{"compound": "Li6Rb5B11O22", "space_group": "C2", "method": "PBE0", "mean atomic volume [A^3/atom]": 13, "experiment": "volume = 12.34 Å³/atom (153 K, diffraction)"}
{"compound": "Sn3HgCs2Se8", "space_group": "P2_12_12_1", "method": "r2SCAN+rVV10", "mean atomic volume [A^3/atom]": 33, "experiment": "volume = 33.20 Å³/atom (293 K, diffraction)"}
{"compound": "Sc5Pb3", "space_group": "P63/mcm", "method": "rVV10", "mean atomic volume [A^3/atom]": 25, "experiment": "volume = 23.90 Å³/atom (diffraction)"}
{"compound": "PdGd", "space_group": "Cmcm", "method": "HSE06+D3", "mean atomic volume [A^3/atom]": 22, "experiment": "volume = 22.41 Å³/atom (diffraction)"}